Calculated properties

Crystal; Space group; Functional; Remark; Result; experimental value
TiGe₄O₁₀; P1̄; HSE; -; "calculated least direct gap 3.94 eV; calculated band gap with spin-orbit coupling 3.78 eV; density 5.82 g/cm³; energy above competing phases 25 meV/atom"; -
Cu2InAlS4; I-4; HSE06+D3; -; "calculated least direct gap 2.26 eV; calculated band gap with spin-orbit coupling 2.25 eV; density 4.28 g/cm³; energy above competing phases 2 meV/atom"; -
WKSbO₆; Ima2; HSE; -; "calculated least direct gap 4.67 eV; calculated band gap with spin-orbit coupling 4.45 eV"; -
ordered MgTe₀.₇₅Se₀.₂₅; P4̄m2; HSE; -; "calculated least direct gap 3.06 eV; calculated band gap with spin-orbit coupling 2.78 eV"; -
Na2MgSiO4; Pc; HSE; -; "calculated least direct gap 5.69 eV; density 2.66 g/cm³; energy above competing phases -17 meV/atom"; -
BaSi₂O₂N₂; Pbcn; HSE; -; "calculated least direct gap 4.44 eV; calculated band gap with spin-orbit coupling 4.44 eV"; BaSi2O2N2 (phase not stated): band gap 6.6 eV
orthorhombic InSmO₃; -; HSE; 4f levels left out; "calculated least direct gap 4.30 eV; calculated band gap with spin-orbit coupling 4.30 eV"; optical gap 4.12 eV (powder, diffuse reflectance)
iseite (Mo₃Mn₂O₈); -; HSE; -; "calculated least direct gap 2.68 eV; density 5.89 g/cm³"; density 5.85 g/cm³ (X-ray lattice constants)